Computed values

Calculations on monoclinic technetium(IV) oxide with MACE-MPA-0 (machine-learned potential) yield a volume of 10.8 Å³ per atom.
With DFT (LDA), we obtain for zirconium(IV) selenide in Fm-3m, No. 225 a mean Fermi velocity of 3.235 10⁵ m/s.
Measurements on unstrained Mo5Ge3 (I4/mcm) find a = 9.845, c = 4.965 Å (single crystal, single-crystal diffraction). Calculations on Mo5Ge3 in I4/mcm, No. 140 ((001) biaxial strain, ε = +0.8%) with DFT-PBE yield a lattice constant a of 9.971 Å, a lattice constant c of 4.964 Å, a density of 9.390 g/cm³, a mean distance to the nearest neighbour of 2.581 Å, a shortest distance from Ge to its first shell of neighbours of 2.482 Å and a longest distance from Ge to its first shell of neighbours of 2.828 Å.
With DFT (r2SCAN), we obtain for BaCaMg4P4 in P2/m, No. 10 ((100) biaxial strain, ε = +3%) a calculated band gap of 1.48 eV.
With DFT (r2SCAN), we obtain for GaY3N4 in P3m1, No. 156 a volume of 16.4 Å³ per atom.
With DFT (r2SCAN), we obtain for Al4PAs2Sb in Pm, No. 6 a calculated band gap of 1.06 eV.
Calculations on a two-dimensional structure of Ga4Se3S with HSE06@PBE yield a calculated band gap of 2.87 eV.
Calculations on hafnium titanate in Pmc2_1, No. 26 ((100)-plane biaxial strain: +1.5%, cell clamped out of plane) with AM05 yield a hole mass (harmonic mean over directions) of 2.463 m_e.
Calculations on LiZn2O3 in C2/c, No. 15 with PET-OMAD-S (machine-learned potential) yield a volume of 9.1 Å³ per atom.
Calculations on WMoS2Te2 in P3m1, No. 156 (strained +2.25% in shear between [1-100] and [0001]) with PBE+D3(BJ) yield an energy relative to the unstrained cell of 0.810 meV/atom and a shear stress of 0.580 GPa.
With DFT-PBEsol, we obtain for Mn2Ag3Ni3 in P-4m2, No. 115 a net magnetic moment of 1.17 μB per atom.
Calculations on Cu2CoSe3 in P-6m2, No. 187 with MACE-MPA-0 (machine-learned potential) yield a formation energy of -0.05 eV per atom.
With PET-OMat-S (machine-learned potential), we obtain for Sn6SbAs3 in R-3m, No. 166 a bulk modulus of 34 GPa.
With GFN1-xTB (tight binding), we obtain for InPb4Te5 in I4/mmm (-3% uniaxial strain along [100]) a volume of 29.1 Å³ per atom.
With DFT-PBEsol, we obtain for MgZn2S2Se in P3m1 an elastic Debye temperature of 302.4 K.
With DFT (r2SCAN), we obtain for Ta2Al3C4 in P63/mmc a density of states within about 0.4 eV of the Fermi level of 0.126 states/eV per atom.
With DFT-PBE, we obtain for TlGaAl2Sb4 in P-4m2, No. 115 a shear modulus (Hill average) of 23.55 GPa, a Young's modulus (Hill average) of 59.54 GPa, an elastic constant C11 of 77.32 GPa, an elastic constant C12 of 19.13 GPa, an elastic constant C13 of 30.57 GPa and an elastic constant C33 of 63.38 GPa.
Calculations on Cd2SeTe in P-4m2, No. 115 with DFT (r2SCAN) yield a calculated band gap of 0.92 eV.
Calculations on fluorite-type CoSi2 in Fm-3m (+2% uniaxial strain along [111], other dimensions held) with SevenNet-0 (machine-learned potential) yield a lowest optical phonon at the zone centre (negative if imaginary) of 202.0 cm⁻¹.
With DFT-PBE, we obtain for TaNbTe5 in Pm, No. 6 (6 GPa) (remark: doubtful) a density of states within about 0.2 eV of the Fermi level of 0.655 states/eV per atom.
Calculations on CuInI4 in R-3m, No. 166 with DFT-PBEsol yield a volume of 33.4 Å³ per atom.
With PET-OMat-S (machine-learned potential), we obtain for FeTaO2Se2 in P2/m, No. 10 (-0.75% [001] uniaxial strain) a volume of 16.7 Å³ per atom.
Calculations on anduoite (ruthenium diarsenide) (4 GPa) with DFT-PBE yield a lowest optical phonon at the zone centre (negative if imaginary) of 127.1 cm⁻¹.
With DFT-PBE, we obtain for Sn3Zn3As4 in P-42m, No. 111 a lattice constant a of 6.454 Å, a lattice constant c of 6.380 Å, a density of 5.324 g/cm³, a mean distance to the nearest neighbour of 2.711 Å, a shortest distance from Zn to its first shell of neighbours of 2.590 Å and a longest distance from Zn to its first shell of neighbours of 2.640 Å.